DFT results

Formula	Symmetry	Case	Theory	Remark	Result	experimental value
Sr2Mg2BiSb	No. 129	2:2 superlattice	PET-OMat-S (machine-learned potential)	-	enthalpy of formation -0.65 eV/atom	-
FeCoPt2Ni2	No. 187	1:1 superlattice	MACE-MPA-0 (machine-learned potential)	-	enthalpy of formation -0.06 eV/atom	-
YAgSi	P63/mmc	-	HISS	-	calculated bandgap 0.00 eV	-
ordered CdS0.25Se0.25Te0.5	No. 82	-	PET-MAD-S 1.6+D3(BJ) (machine-learned potential)	-	G_VRH 13.71 GPa; E_VRH 37.44 GPa; elastic tensor component C11 57.01 GPa; elastic tensor component C12 41.24 GPa; elastic tensor component C13 41.34 GPa; elastic tensor component C33 56.32 GPa	-
TiTa	No. 59	-	TASK	-	density of electronic states g(E) within roughly 0.4 eV on either side of the Fermi level 1.200 states/eV per atom	-
ordered Ta0.5Nb0.5PtSe3Te	No. 156	1:1 superlattice	HISS	-	calculated bandgap 0.00 eV	-
FeCo3Ga2	Cmmm	-	PET-OMat-S (machine-learned potential)	-	enthalpy of formation -0.20 eV/atom	-
lead(IV) sulfide (PbS2)	No. 58	-	HSE06	-	calculated bandgap 1.20 eV	-
AgIn3SbAsSe2	Pmm2	1 + 1 superlattice	PET-OMAD-S (machine-learned potential)	-	ΘD (elastic) 187.1 K	-
FeCo2Ni2Pt	No. 38	1:1 superlattice	EAM (force field)	-	G_VRH 57.86 GPa; E_VRH 156.9 GPa; maximum zone-centre phonon frequency ω_max of the modelled cell 298.2 1/cm; Hill-averaged Poisson ratio 0.356; aggregate compressional wave velocity VP 4.692 km/s; speed of sound (shear waves, polycrystal) 2.219 km/s	-
Ce2AgAuGe2	No. 156	1:1 superlattice	r²SCAN	-	maximum local spin moment 0.759 μB	-
Li2Nb2FeRuPb2	No. 115	2:2 superlattice	BEEF-vdW	-	mh* (harmonic average over directions) 0.826 mₑ	-
TaMnNi2	No. 139	-	PBEsol	-	reflectivity at 589 nm 58.79 %; real refractive index (589 nm) 4.088; imaginary part of the refractive index at 589 nm 3.714; real refractive index (193 nm) 1.028	-
Ba2AgIrS4	No. 12	1:1 superlattice	r²SCAN	-	density of electronic states g(E) within roughly 0.4 eV on either side of the Fermi level 0.767 states/eV per atom	-
tantalum disulfide (TaS2)	-	ultrathin sheet, 180°-twisted bilayer, S-on-S stacking	r2SCAN+D3(BJ)	-	lattice constant a 3.325 Å; mean distance to the closest neighbouring atom 2.468 Å; geometric thickness (center to center of the outermost atoms) 9.729 Å; center-to-center interlayer distance 6.623 Å	-
Cs2NiRhS4	P2/m	3 + 3 superlattice	PET-OMat-S (machine-learned potential)	-	atomic volume 22.5 A^3/atom	-
AgPtCu2	No. 10	3:3 superlattice	r²SCAN	-	mean separation ⟨d⟩ between platinum and its 12 closest neighbors 2.703 Å; mean separation ⟨d⟩ between silver and its 12 closest neighbors 2.723 Å	-
Am2O2BrCl	P21/m	2 + 2 superlattice	PBEsol+U+SOC	-	net magnetization 1.86 μB per atom	-
CoSnPb	No. 127	1:1 superlattice	HISS	-	density of electronic states g(E) within roughly 0.4 eV on either side of the Fermi level 0.382 states/eV per atom	-
Lu3PbC	No. 221	-	mBEEF	-	calculated bandgap 0.00 eV	-
Ti2AgAu	Pmm2	1 + 1 superlattice	PBEsol+DMFT	-	largest screened d-shell local moment in the paramagnetic phase 0.634 μB; largest instantaneous d-electron local moment 1.770 μB; quasiparticle mass renormalization 1.653	-
Ti2Cu3	No. 129	-	PBEsol	-	enthalpy of formation -0.13 eV/atom	formation enthalpy = -46.8 kJ/mol (calorimetry)
PdPtIn3Ga	Cmme	1 + 1 superlattice	LDA	doubtful	density of electronic states g(E) within roughly 0.4 eV on either side of the Fermi level 0.357 states/eV per atom	-
scandium nitride (ScN)	No. 136	-	HSE06	-	calculated bandgap 3.22 eV	ScN (rock salt, Fm-3m): band gap = 1.2 eV (ARPES)
Ca2AgMg	No. 11	-	PBEsol	-	atomic volume 28.0 A^3/atom	-
Ca2In2S5	-	ultrathin sheet, 180°-twisted bilayer, S-on-S stacking	LDA	-	ionization energy 5.77 eV	-
FeRuPt	No. 107	-	PET-OMat-S (machine-learned potential)	not the ground state	atomic volume 13.2 A^3/atom	-
Nb3Te	Pm-3n	-	N12	-	density of electronic states g(E) within roughly 0.4 eV on either side of the Fermi level 0.515 states/eV per atom	-
TaNb2SiGe	No. 65	2:2 superlattice	r²SCAN	-	density of electronic states g(E) within roughly 0.4 eV on either side of the Fermi level 0.498 states/eV per atom	-
ordered Ta0.5Nb0.5B2	No. 191	1:1 superlattice	r²SCAN	-	bulk modulus B0 306 GPa	-
MgCoPtSi2	No. 38	2:2 superlattice	r²SCAN	-	mean separation ⟨d⟩ between cobalt and its 4 closest neighbors 2.287 Å	-
Cu3AsSe2S2	No. 35	1:1 superlattice	MACE-MPA-0 (machine-learned potential)	-	atomic volume 20.4 A^3/atom	-